SOGGA run on magnesium zirconium tin oxide Mg4ZrSnO8 (P2/m, #10) finished: volume = 11 Å³/atom
BEEF-vdW run on barium silver silicide BaAg3Si (R3m, #160) finished: volume = 25 Å³/atom
r2SCAN meta-GGA run on ordered MgTe0.25Se0.75 (Pm-3m, #221), +2% (111) biaxial strain finished: volume = 23 Å³/atom
PET-OMat-S (machine-learned potential) run on sodium indium telluride NaInTe2 (R-3m, #166) finished: volume = 31 Å³/atom; vs measured: NaInTe2 (I4/mcm): volume 31.53 Å³/atom (diffraction)
rMS-RPBEl run on In-Sn compound InSn (P-6m2, #187) finished: volume = 27 Å³/atom
PET-OMAD-S (machine-learned potential) run on rubidium thallium indium chloride RbTlIn2Cl4 (P2/m, #10), +3.6% (010) biaxial strain finished: volume = 33 Å³/atom
r2SCAN+SOC run on CaLa2SbN (P4/mmm, #123) finished: volume = 25 Å³/atom
rVV10 run on GeSeH2 (Cm, #8) (remark: doubtful: it relaxed to a cell whose proportions differ from the given one's by over 8%) finished: volume = 21 Å³/atom
HSE06 hybrid DFT run on Nb6CN2 (P-31m) finished: volume = 13 Å³/atom
rVV10 run on palladium nickel aluminum phosphide PdNi4AlP (P4/mmm, #123) finished: volume = 12 Å³/atom
TM run on K2GeCl6 (I4/m, #87) finished: volume = 25 Å³/atom
MACE-MPA-0 (machine-learned potential) run on Fe2Ni4MgHgN2 (I4/mmm) finished: volume = 12 Å³/atom
DFT (PBEsol) run on scandium indium nitride Sc2InN3 (P-3m1, #164), +0.5% uniaxial deformation along [0001] finished: volume = 12 Å³/atom
PET-OMat-S (machine-learned potential) run on Ga3NAs2 (I-4m2, #119) finished: volume = 19 Å³/atom
HSE06 hybrid DFT run on V-Cu-Au compound V6CuAu (Pm-3, #200) (remark: doubtful) finished: volume = 14 Å³/atom
PET-OMAD-S (machine-learned potential) run on SnO2 (stannic oxide) (I-4, #82) finished: volume = 23 Å³/atom; vs measured: SnO2 (P42/mnm): volume 11.91 Å³/atom (diffraction)
HSE03 run on Ta2TiAlN2 (P4/nmm) finished: volume = 12 Å³/atom
PET-MAD-S 1.6 (machine-learned potential) run on La-Ti-Ir-Ga compound LaTiIr2Ga (I-4m2, #119) finished: volume = 19 Å³/atom
PET-OMat-S (machine-learned potential) run on A15 V3Au finished: volume = 14 Å³/atom; vs measured: V3Au (Pm-3m): volume 15.57 Å³/atom (diffraction)
DFT (PBEsol) run on Li-Hf-Cu compound LiHfCu4 (F-43m, #216) finished: volume = 13 Å³/atom
PET-OMat-S (machine-learned potential) run on LuBi2O4Cl (P4/mmm, #123) finished: volume = 17 Å³/atom; vs measured: volume 16.18 Å³/atom (diffraction)
DFT (PBEsol) run on Ir2AgZn4 (Cmmm) finished: volume = 15 Å³/atom
r2SCAN meta-GGA run on In2SiGeO6 (P31m, #157) finished: volume = 14 Å³/atom
PET-MAD-S 1.6 (machine-learned potential) run on MgCd2SeTe2 (Cm, #8), pressurized to 4 GPa finished: volume = 30 Å³/atom
r2SCAN meta-GGA run on Hf-Mg compound HfMg (P4/nmm, #129) finished: volume = 22 Å³/atom
HSE06 hybrid DFT run on NaMg4Sb3 (P4/mmm), at 2 GPa finished: volume = 28 Å³/atom
r2SCAN meta-GGA run on WSe3 (Pm-3m), +2.4% biaxial strain in the (001) plane finished: volume = 31 Å³/atom
DFT (PBEsol) run on gold tin antimonide Au2SnSb (R3m, #160) finished: volume = 23 Å³/atom
MACE-MPA-0 (machine-learned potential) run on calcium lead tin telluride CaPb2SnTe4 (P4/mmm, #123), +2.4% (001) biaxial strain finished: volume = 36 Å³/atom
r2SCAN meta-GGA run on HfTaNbC3 (P-3m1) finished: volume = 12 Å³/atom
DFT-LDA run on B2 CoHf (Pm-3m) (remark: not the ground state) finished: volume = 15 Å³/atom; vs measured: volume 15.84 Å³/atom (diffraction)
SCAN+rVV10 run on scandium gallium aluminum nitride ScGaAl2N4 (P-42m, #111), +1% (001) biaxial strain finished: volume = 12 Å³/atom